formula & space group & system & theory & remark & result & lab value \\
\hline
C54 TiSi2 & Fddd & (010) surface, 8.2 Å film & PBEsol & - & work function 4.6 eV & TiSi2 (Fddd): work function 3.95 eV \\
GaN & P6$_3$mc, #186 & neutral Ga vacancy, under +4.5% of biaxial strain in the (0001) plane, 36-atom cell & PBE & - & net spin magnetization integrated over the cell 3.001 Bohr magnetons; maximum local spin moment 0.457 Bohr magnetons & - \\
Nb$_2$CP MAX phase (11$\bar{2}$0) & - & 6.5 Å film & r2SCAN & - & work function 4.2 eV & - \\
Al$_2$Ga$_2$P$_3$Cl$_3$ & C2, #5 & - & PBEsol & - & formation energy from the elements -0.6 eV per atom & - \\
Pb$_6$S$_5$Se (010) & C2/m, #12 & 18.9 Å film & r2SCAN & - & E$_{vac}$ − E$_{CBM}$ 4.0 eV & - \\
Zn$_4$Se$_3$S & P$\bar{4}$3m, #215 & - & LDA & - & density 5.268 g/cm3; mean nearest-neighbor separation 2.354 Å; unit cell dimension a 5.509 Å; mean bond length at the S site for 4-fold coordination 2.322 Å; mean bond length at the Se site for 4-fold coordination 2.408 Å & - \\
Ta$_2$O$_5$ (010) & Cmmm, #65 & 19.5 Å film & vdW-DF & - & computed minimum direct energy gap 1.938 eV & bulk Ta2O5 (Amm2): band gap 4.0 eV (powder, diffuse reflectance) \\
Mg$_2$Si (111) & Fm$\bar{3}$m, #225 & 18.3 Å film & HSE06@PBE & - & IP 3.5 eV & - \\
Ge$_2$SnSiO$_8$ & P1, #1 & - & SevenNet-0 (machine-learned potential) & doubtful: the cell and its end members may not have kept one structure & formation energy referenced to the C2 phases of GeSiO$_4$ and GeSnO$_4$ -2.956 meV atom⁻¹ & - \\
NiO & Fm$\bar{3}$m, #225 & - & PBEsol & doubtful & unit cell dimension a 4.097 Å; density 7.214 g/cm3; mean nearest-neighbor separation 2.049 Å; shortest interatomic distance d$_{min}$ 2.049 Å & a = 4.19 Å (cF8), density 6793 kg/m³ (NaCl type) \\
CoFeTaSc (110) & P4mm, #99 & 6.5 Å film & PBE & - & DOS near E$_F$ (about ±0.2 eV) 0.920 states/eV per atom; maximum local spin moment 0.598 Bohr magnetons & - \\
TaFeO$_4$ & C2/m, #12 & - & PBE & - & magnetic moment 0.8 μ_B/atom & - \\
SnSi$_2$Ge$_3$ & P3m1, #156 & substitutional Bi on the Si site (site 2 of 2), 1 in 8 & LAK & - & DOS near E$_F$ (about ±0.4 eV) 0.124 states/eV per atom & - \\
BiSbTe$_3$ & R3m, #160 & free-standing 2D crystal, 2 layers & PBE+D3(BJ) & doubtful & IP 4.8 eV & - \\
TiZrTe$_4$ & P2/m, #10 & substitutional Al on the Ti site, 1 in 4 & PBE & - & DOS near E$_F$ (about ±0.4 eV) 0.408 states/eV per atom & - \\
AgCaGe & P$\bar{6}$2m, #189 & substitutional In on the Ag site, 11.1% In & LDA & - & DOS near E$_F$ (about ±0.4 eV) 0.486 states/eV per atom & - \\